DFT results

Compound  Symmetry  System  Theory  Remark  Result  experiment
PtNiSi2  Pmn2_1, orthorhombic  (010) biaxial strain, ε = -1.2%  PBE  -  longest distance from Ni to its first shell of neighbours 2.847 Å; strain normal to the (010) plane 1.164 %  -
SnSi4C5  P3m1  -3% uniaxial strain along [1-100]  optB88-vdW  -  calculated smallest direct gap 2.223 eV  -
ordered W0.5Mo0.5O3  P4mm, tetragonal  -  LDA  doubtful: it includes the strain energy of another functional's geometry  energy of formation -2.36 eV/atom  -
strontium hydride  Pnma, orthorhombic  at the lattice parameters of BaH2  r2SCAN  -  bulk modulus 12 GPa  SrH2 (P63/mmc): bulk modulus 42.4 GPa (extrapolated to zero pressure from above about 7 GPa, at room temperature, by x-ray diffraction under compression, on a powder)